PBE+D3(BJ) predicts that ZrPtAs2Cl2 (space group P2/m) (at 3 GPa) has a DOS near E_F (about ±0.2 eV) of 0.361 states/eV per atom.

DFT-PBEsol gives InGaN2 (space group R3m) (at 1 GPa) a volume of 13.3 Å^3/atom.

WC gives NaAgS (space group I4/mmm) (remark: doubtful: it includes the strain energy of another functional's geometry) a formation energy per atom of -0.58 eV atom⁻¹.

DFT-PBEsol predicts that alpha-CuAlCl4 (+1.5% shear strain between [001] and [110]) has an electron effective mass m* of 0.40 m₀.

DFT-PBEsol predicts that TaW2Ti (space group Pmmm) has a ρ_calc of 15.41 g/cm3, an average nearest-neighbor distance ⟨d_NN⟩ of 2.744 angstrom, a unit-cell edge length a of 3.160 angstrom, a cell length b of 4.486 angstrom, a c of 4.534 angstrom and a ⟨d_NN⟩ (Ti site, 8-fold coordination) of 2.754 angstrom.

Measurements on GaAlO3 (alloy, R-3c) find a band gap of 6.45 eV (film, XPS energy-loss onset). PBE+D3 gives GaAlO3 (space group R-3c) a computed minimum direct band gap of 2.834 eV.

RPBE predicts that Ag3CdNiSe4 (space group P-43m) (spins alternating (001) planes) (remark: doubtful) has an energy with respect to the ferromagnetically initialized state of 22.98 meV per Ni atom.

As measured, GaS (P63/mmc) has a volume of 21.57 Å³/atom (diffraction). r2SCAN+rVV10 predicts that GaS (space group R-3m) has a volume of 21.6 Å^3/atom.